First-principles data

LaFe3B4O12 (space group R32) was studied in r2SCAN (remark: not the ground state), where its a-axis length equals 9.647 Å and its c-axis lattice parameter equals 7.657 Å. In experiments on LaFe3B4O12 (R32), a = 9.592, c = 7.597 Å (diffraction).

A slab model of the (101) surface of Hf3Ru2Pd (~12 Å slab cut parallel to {310} of the cubic parent structure, with Co occupying the outermost Ru sites) was studied in PBEsol, where its E_vac − E_F equals 4.0 eV.